First-principles data

ordered Ta$_{0.5}$Nb$_{0.5}$CrAlC in P3m1, trigonal was studied in SevenNet-l3i5 (machine-learned potential), where its VRH shear modulus G equals 67.80 GPa, its isotropic Young's modulus in the Voigt–Reuss–Hill (VRH) scheme equals 178.6 GPa, its elastic tensor component C$_{11}$ equals 253.5 GPa, its elastic tensor component C$_{12}$ equals 140.1 GPa, its elastic tensor component C$_{13}$ equals 101.7 GPa and its elastic tensor component C$_{33}$ equals 273.3 GPa.

Sc3Ga2N5 in C2/m was studied in DFT-PBEsol, where its a equals 10.29 angstrom, its lattice parameter b equals 3.109 angstrom, its c-axis length equals 7.540 angstrom, its theoretical density equals 5.422 g/cm³, its mean nearest-neighbor separation equals 2.151 angstrom and its β angle of the conventional unit cell equals 119.1 °.

Within PET-OMat-S (machine-learned potential), Zr$_4$Mo$_5$Fe$_3$ in C2/m, monoclinic (uniaxial strain ∥ [010]: +2%) is found to have a volume per atom of 17 Å³/atom.

Within PBE+D3(BJ), ordered InP$_{0.5}$Sb$_{0.5}$ in P$\bar{4}$m2, tetragonal (remark: without LO-TO splitting) is found to have a highest Γ-point phonon frequency of 281 cm-1.

Within DFT (LDA), Mg$_2$TiSiO$_6$ in R3, rhombohedral is found to have a hole effective mass (harmonic mean over directions) of 1.673 m_e, a VRH shear modulus G of 107.3 GPa, an isotropic Young's modulus in the Voigt–Reuss–Hill (VRH) scheme of 271.6 GPa, an elastic tensor component C$_{11}$ of 393.8 GPa and an elastic tensor component C$_{12}$ of 161.2 GPa.

Within PBEsol+D3, ordered Sn$_{0.2}$Si$_{0.8}$C in I$\bar{4}$m2, tetragonal (+3.6% shear deformation between [100] and [001]) (remark: doubtful) is found to have a hole effective mass (harmonic mean over directions) of 0.629 m_e.

CoAg$_2$Al in P3m1, trigonal (uniaxial strain ∥ [11$\bar{2}$0]: +0.75%) was studied in DFT-PBEsol, where its mean transverse normal strain equals -0.257 %.

TaAl in P$\bar{6}$m2, hexagonal was studied in DFT-PBE, where its volume per atom equals 17 Å³/atom.

Hf$_2$CoNi$_2$Si$_4$ in Imm2, orthorhombic was studied in PET-OMat-S (machine-learned potential) (remark: without LO-TO splitting), where its highest Γ-point phonon frequency equals 413 cm-1.

Within DFT-PBE, FeTi in Pm-3m is found to have a ΔH$_f$ of -0.4 eV atom⁻¹. Measurements on FeTi (Pm-3m) find a formation enthalpy of -45 kJ/mol (298 K, solution calorimetry in liquid Al).

Within PET-OMAD-S (machine-learned potential), ordered AgIn$_{0.5}$Ga$_{0.5}$Te$_2$ in Ama2, orthorhombic (-1% isotropic strain within the (001) plane) is found to have an E$_{strain}$ of 0.780 meV atom⁻¹ and a mean in-plane stress σ$_∥$ (positive = tensile) of -0.389 GPa.

Within DFT-r2SCAN, Y$_2$CdP$_2$Br$_2$ in R3m, rhombohedral (-1.5% isotropic strain within the (0001) plane) is found to have a volume per atom of 29 Å³/atom.

Within MACE-MPA-0 (machine-learned potential), FeCoSn$_2$ in P6/mmm, hexagonal (+2.4% isotropic strain within the (0001) plane) is found to have an E$_{strain}$ of 16.19 meV atom⁻¹ and a mean in-plane stress σ$_∥$ (positive = tensile) of 5.835 GPa.

Within PET-OMAD-S (machine-learned potential), BePbAs2 in R3m (-3.6% uniaxial strain along [11-20], other dimensions held) is found to have an E$_{strain}$ of 9.643 meV atom⁻¹ and a tension-positive uniaxial stress of -3.792 GPa.

Within PW91, PtCu$_2$ in Fm$\bar{3}$m, cubic is found to have a volume per atom of 16 Å³/atom.

Within DFT-PBEsol, sinoite (Si$_2$N$_2$O) (uniaxial strain ∥ [100]: +2%) is found to have a calculated band gap of 4.7 eV.

LiInW$_2$O$_8$ in P2, monoclinic was studied in DFT-PBEsol, where its avg. NN distance at the Li site (6 neighbors) equals 2.213 angstrom.

wurtzite AlAs (+3% isotropic strain within the (0001) plane) was studied in PBE+D3(BJ), where its lowest zone-center optical phonon frequency (negative if imaginary) equals 68.52 cm-1.

Within r²SCAN+D3(BJ), LiGd$_2$ZnIn$_2$ in P$\bar{6}$m2, hexagonal is found to have a near-Fermi-level density of states (DOS, window half-width ≈ 0.2 eV) of 0.502 states/eV per atom, an electron spin polarization in an energy window around E$_F$ of -24.68 % and a highest spin moment of any atom of 6.987 Bohr magnetons.

Within DFT-PBEsol, MnFeCo in I4mm, tetragonal (uniaxial strain ∥ [110]: -3%, transverse dimensions constant) (remark: doubtful) is found to have a magnetization M of 0.3 μ_B/atom.

Within PET-OMat-S (machine-learned potential), In$_2$B$_3$As$_2$Sb$_3$ in Cm, monoclinic is found to have a lowest zone-center optical phonon frequency (negative if imaginary) of 44.88 cm-1.

Within DFT (LDA), ordered Ga$_{0.5}$Al$_{0.5}$BN$_2$ in P$\bar{6}$m2, hexagonal is found to have a hole effective mass (harmonic mean over directions) of 0.538 m_e.

Within DFT-PBEsol, a sheet of In3GaSe3S (remark: doubtful) is found to have a hole effective mass (harmonic mean over directions) of 7.500 m_e.

Within PET-OMat-S (machine-learned potential), TiRuO$_4$ in Cmmm, orthorhombic is found to have a volume per atom of 11 Å³/atom.